| compound | symmetry | case | theory | remark | result | measured |
|---|---|---|---|---|---|---|
| SiGe2N4 | No. 122 | neutral N interstitial (N_i), supercell of 28 atoms | r2SCAN | - | maximum change in position of a host atom 0.561 Å | - |
| CdTiBr3Cl3 | - | freestanding sheet | HSE03 | doubtful: it includes the strain energy of another functional's geometry | mixing enthalpy ΔH_mix with respect to CdTiCl6 and CdTiBr6 in the same 2D structure -2.463 meV/atom | - |
| hcp Au | P63/mmc | In substituting for Au, 1 in 36 | vdW-DF-cx | doubtful | mean density of states in a window of roughly ±0.4 eV centred on E_F 0.299 states/eV per atom | - |
| YInAlN3 | No. 8 | - | HSE06@PBE | - | computed E_gap 3.0 eV | - |
| WMoS2Te2 | No. 156 | As atom occupying a Te lattice site (As_Te) (next to 3 W), on 1 of 8 sublattice sites | PBE | doubtful: it includes the strain energy of another functional's geometry | energy of substitution 0.3 eV | - |
| SnGeSi2O8 | No. 5 | - | PBE+D3(BJ) | doubtful: it includes the strain energy of another functional's geometry | formation energy -2.1 eV/atom | - |
| InGaSe2 | No. 160 | - | PBE+D3(BJ) | - | softest optical mode frequency at q = 0 (negative if unstable) 44.26 cm-1 | - |
| VSe2 (vanadium diselenide) | No. 164 | freestanding sheet, 3 layers thick | PBE+D3(BJ) | not the ground state | work function Φ 5.0 eV | VSe2 (P-3m1): work function 5 eV (film, 1 layer, 300 K, synchrotron photoemission) |
| Al4GaAs5 | No. 8 | - | PBEsol | - | computed E_gap 1.2 eV | - |
| LaAu3 | No. 194 | (0001) surface, 7.1 Å slab | vdW-DF-cx | - | computed E_gap 0.0 eV | - |
| Sc5InN6 | Cmmm | Mn substituting for Sc (site 1 of 3), 1 in 10 | PBE | - | energy of substitution 3.9 eV | - |
| InAlSb2 | R3m | (11-20) surface, 11.4 Å film | r²SCAN+rVV10 | doubtful: it includes the strain energy of another functional's geometry | specific surface energy 0.6 J m-2 | - |
| ZnSiN2 (zinc silicon nitride) | No. 160 | (11-20) surface, 9.3 Å slab | PBE | - | avg. NN distance r_NN 1.771 Å; slab thickness d between the centres of the outermost atoms 8.517 Å; shortest nearest-neighbor distance 1.645 Å | - |
| Fe2Co2NiPt3 | No. 107 | - | PBEsol | - | average volume per atom 13 Å3/atom | - |
| rocksalt silver chloride | - | (001) surface, 21.8 Å slab | PBEsol | - | avg. NN distance r_NN 2.706 Å; slab thickness d between the centres of the outermost atoms 19.24 Å; shortest nearest-neighbor distance 2.668 Å | - |
| Ni2Cu3 | No. 166 | (10-11) surface, 8.6 Å slab | r2SCAN | doubtful: it includes the strain energy of another functional's geometry | specific surface energy 2.2 J m-2 | - |
| Ge2Sb2Te5 (GST) | No. 2 | (100) surface, 10.2 Å slab | LAK | - | CBM depth below vacuum 4.2 eV | - |
| TiTaSi4 | C2/m | (110) surface, 10.3 Å film | PBE | - | mean density of states in a window of roughly ±0.2 eV centred on E_F 0.491 states/eV per atom | - |
| BaLiAgGeSe4 | I-4 | - | PBEsol | - | formation energy -0.9 eV/atom | - |
| β-GaSe | P63/mmc | sheet, 2 layers | PBE+D3(BJ) | - | E_vac − E_VBM 5.5 eV | GaSe (P-6m2): ionisation energy 5.4 eV (ultraviolet photoemission in ultrahigh vacuum) |
| InAlO3 | No. 8 | - | PBE | - | effective mass of electrons 0.26 m_0 | - |
| ZrSnS4 | No. 10 | freestanding sheet, 1-layer | r²SCAN+rVV10 | - | CBM depth below vacuum 6.3 eV | - |
| SrPd2As2 | No. 139 | (100) surface, 6.5 Å slab | SevenNet-0 (machine-learned potential) | - | specific surface energy 0.5 J m-2 | - |
| BeZn2S2Te | No. 44 | (010) surface, 5.9 Å slab | PBEsol | doubtful: it includes the strain energy of another functional's geometry | specific surface energy 0.6 J m-2 | - |